Simulation summary

## Nb8InSb (niobium indium antimonide) (R-3m, No. 166)
DFT (r2SCAN) results
bulk modulus B0: 164 GPa

## Cs2AlTi2BO8 (I-42d, No. 122)
G0W0 with spin-orbit coupling results
calculated energy band gap: 6.93 eV

## ZrGeTe (P4/nmm, No. 129)
r²SCAN, with independent particles results
optical constant k of the film at 365 nm: 2.12
optical constant n of the film at a wavelength of 365 nm: 3.31

## YPd5Zn2 intermetallic (I4/mmm, No. 139)
DFT (r2SCAN) results
volume: 15.7 A^3/atom

## TlSbSe2 (Fd-3m, No. 227)
r²SCAN+rVV10 results
shear modulus G: 25 GPa
elastic modulus: 64 GPa

## MgHg2ZnSe4 (magnesium mercury zinc selenide) (I-42m, No. 121)
r²SCAN+rVV10 results
mass per unit volume: 6.33 g cm⁻³
E_compound − E_competing phases: 33 meV/atom
cohesive energy: 2.64 eV atom⁻¹

## BaVO3 (barium vanadium oxide) (C2221, No. 20)
r²SCAN+U results
bulk modulus B0: 126 GPa

## Cu2NiSiO4 (P2/m, No. 10), temperature: 300
Boltzmann equation in r²SCAN+U results
remark: without scattering by spins
κl,avg at room temperature from r²SCAN+U: 25.5 W/(m·K)
r2SCAN+U BTE phonon thermal conductivity κph in the direction of poorest heat conduction at room temperature: 18.18 W/(m·K)
κL,max/κL,min at room temperature from the r²SCAN+U phonon BTE: 1.95

## Ga2Ge3O9 (Cm, No. 8), temperature: 300
Boltzmann equation in the hybrid HSE06 results
mean phonon thermal conductivity at room temperature from Boltzmann transport with the HSE06 hybrid functional: 19.03 W/(m·K)
HSE06 lattice thermal conductivity along the least conductive direction at room temperature: 8.90 W/(m·K)
lattice thermal conductivity anisotropy ratio κ_max/κ_min at room temperature (BTE, HSE06): 3.54
HSE06 mean relative line width of the phonon modes at room temperature from the Peierls-Boltzmann equation: 1.07 %
fractional contribution of the wave-like channel to κph at room temperature (BTE, HSE06 force constants): 2.13 %

## Li13Cr3Mn2Si10HF10 (P4mm, No. 99)
DFT (r2SCAN) results
bulk modulus B0: 94 GPa

## LiSc2HfO2N2 (Pmmm, No. 47)
DFT (r2SCAN) results
energy width ΔE of the transparent range above the lowest plasmon resonance: 0.61 eV
hyperbolic bandwidth: 0.15 eV
chroma C*: 33
lightness in CIE L*a*b* colour space: 48
CIELAB a*: 28
CIELAB yellow-blue coordinate b*: 18

## Zr2TiAu4 intermetallic (I4mm, No. 107)
DFT (r2SCAN) results
mass per unit volume: 12.97 g cm⁻³
cohesive energy: 4.82 eV atom⁻¹
DOS at the Fermi level: 0.501 per eV per atom

## Ca2Fe6AlTi6TaO24 (R-3)
r²SCAN+U results
mass per unit volume: 5.15 g cm⁻³

## Cd2In6Sn2AsP9 (C2, No. 5)
r²SCAN+rVV10 results
heat of formation: -0.27 eV atom⁻¹

## GdYC4 (gadolinium yttrium carbide) (Cmmm, No. 65)
DFT (r2SCAN) results
volume: 14.3 A^3/atom

## Ba3Sn2O5S2 (P4/mmm, No. 123), (001) surface plane
r²SCAN+rVV10 results
surface energy σ: 0.35 J m⁻²

## Tl2GaAlTe4 (thallium gallium aluminum telluride) (I-42m, No. 121)
DFT (r2SCAN) results
volume: 31.9 A^3/atom

## Ni2InO4 (nickel indium oxide) (Fd-3m, No. 227)
DFT (r2SCAN) results
calculated energy band gap: 0.00 eV

## Pb4Sn2Ta2O13 (lead tin tantalum oxide) (C2221, No. 20), (201) surface plane
DFT (r2SCAN) results
remark: may be polar
surface energy σ: 1.17 J m⁻²

## Li3CaPt2SnBi (P-4m2, No. 115)
DFT (r2SCAN) results
CIELAB a* − b*: 11

## InGaTe2 (indium gallium telluride) (P63mc, No. 186)
DFT (r2SCAN) results
volume: 34.5 A^3/atom

## AgScS2 (Fd-3m)
DFT (r2SCAN) results
volume: 19.4 A^3/atom

## TiSi3C4 (P3m1, No. 156)
Meep, on r²SCAN with the gap of HSE06 results
metalens zone efficiency at 532 nm: 76 %

## CaGa3AlThN6 (P1)
DFT-PBEsol results
mass per unit volume: 6.17 g cm⁻³

## LuNi2Cu2Al intermetallic (Cmmm, No. 65)
DFT (r2SCAN) results
heat of formation: -0.41 eV atom⁻¹

## Sc4Ga4Ti7GeNb4Sb4O48 (Cm, No. 8)
DFT (r2SCAN) results
E_compound − E_competing phases: 28 meV/atom
cohesive energy: 6.02 eV atom⁻¹

## PON (I212121, No. 24)
DFT (r2SCAN) results
heat of formation: -1.28 eV atom⁻¹
lab value: PON (alloy, I-42d): formation enthalpy -371.7 kJ/mol (298 K, high-temperature solution calorimetry in sodium molybdate melt)

## PbLa4Si3O13 (P63, No. 173)
hybrid DFT (HSE06) results
calculated minimum direct energy gap: 5.97 eV

## LiAlS2 (lithium aluminum sulfide) (P-4m2, No. 115)
DFT (r2SCAN) results
calculated energy band gap: 3.72 eV

## BaPt2Be2 intermetallic (I4/mmm, No. 139)
DFT (r2SCAN) results
volume: 19.5 A^3/atom

## V2O (vanadium oxide) (P42/mnm, No. 136)
DFT (r2SCAN) results
magnetization M: 0.00 Bohr magnetons per atom

## Ti2Nb3Co4CuGe5 (I-4m2, No. 119)
DFT (r2SCAN) results
mass per unit volume: 7.58 g cm⁻³
E_compound − E_competing phases: 4 meV/atom
cohesive energy: 5.24 eV atom⁻¹